{"formula": "Ge7 Sn1", "sg": "#146", "xc": "HSE06", "remark": "doubtful: it includes the strain energy of another functional's geometry", "heat of formation [eV atom⁻¹]": 0.2}
{"formula": "beta-GaSe", "sg": "P63/mmc", "xc": "DD-RSH-CAM", "theoretical smallest direct gap [eV]": 2.342, "experimental value": "smallest direct gap = 1.97 eV (powder, diffuse reflectance)"}
{"formula": "P3 Sc4 Se1", "sg": "#139", "xc": "PBEsol", "softest optical mode frequency at q = 0 (negative if unstable) [cm-1]": 122.0, "phonon-limited basal-plane resistivity at room temperature [μΩ cm]": 13.89, "ρc (phonon-limited, 300 K) [μΩ cm]": 15.49, "electron-phonon coupling strength λ": 0.178, "electron mean free path (EMFP) at room temperature [nm]": 15.53}
{"formula": "Al1 Ni2 Si2", "sg": "#164", "xc": "MACE-MPA-0 (machine-learned potential)", "heat of formation [eV atom⁻¹]": -0.5}